(0001) titanium monocarbide surface (P6_3/mmc, no. 194), film thickness 17.2 Å
functional: rVV10
computed E_g: 0.00 eV

VScSi2S2 (P4mm, no. 99)
functional: r2SCAN meta-GGA
computed E_g: 0.00 eV

(100) SnHfO4 surface (P2_1/m, no. 11), film thickness 11.3 Å
functional: HSE06@PBE
computed E_g (direct): 3.798 eV

nickel monosilicide, (001) film, ~8 Å thick, outermost Si replaced by Ge
functional: DFT (PBE)
work function: 4.52 eV

(11-20) Ag2BaS2 surface (P-3m1, no. 164), film thickness 6.5 Å
functional: PBE0@PBE
computed E_g (direct): 2.905 eV

W2Nb2ZrHf (Pmma, no. 51)
functional: MACE-MPA-0 (machine-learned potential)
enthalpy of formation: -0.07 eV/atom

TiCo (Pm-3m, no. 221)
functional: r2SCAN meta-GGA
remark: doubtful
DOS within ~0.2 eV of E_F: 1.363 states/eV per atom
avg. Fermi velocity v_F: 3.245 10⁵ m/s

Ge2SiN4 (Cc, no. 9)
functional: PBE0
computed widest gap in the density of states around E_F: 4.935 eV
computed HOMO-LUMO energy gap ΔE_HL: 4.935 eV

(010) SnGeSi4 surface (Cm, no. 8), H-passivated thin film, t = 6.0 Å
functional: HSE06 hybrid DFT
computed E_g (direct): 2.204 eV

BiSbTe3 (C2/m, no. 12)
functional: PET-OMAD-S+D3(BJ) (machine-learned potential)
enthalpy of formation: -0.17 eV/atom

(100) Ruddlesden–Popper TiLaKO4 surface, film thickness 3.8 Å
functional: HSE06 hybrid DFT
computed E_g (direct): 5.117 eV
experiment: bulk TiLaKO4 (P4/nmm): band gap = 4.09 eV (powder)

BaCaZrHfO6 (F-43m)
functional: HSE06@PBE
computed E_g: 5.31 eV

(001) lithium fluoride surface (Fm-3m, no. 225), film thickness 13.7 Å
functional: DFT (PBE)
ionization energy: 7.65 eV
experiment: LiF (Fm-3m): ionisation energy = 12.3 eV (approximate; called work function, vacuum level to valence band top)

(10-10) WZ indium(III) phosphide surface, film thickness 7.3 Å
functional: HSE06@PBE
computed E_g: 1.76 eV
experiment: InP (P63mc): band gap = 1.42 eV (nanostructure, 300 K, photoluminescence)

Al4Sr (I4/mmm, no. 139), La replacing Sr (La(Sr)), 1-in-5 replacement
functional: DFT (PBEsol)
DOS within ~0.4 eV of E_F: 0.335 states/eV per atom

(100) thorium diantimonide surface (P4/nmm, no. 129), film thickness 8.7 Å
functional: PET-MAD-S 1.6 (machine-learned potential)
surface formation energy: 1.11 J m-2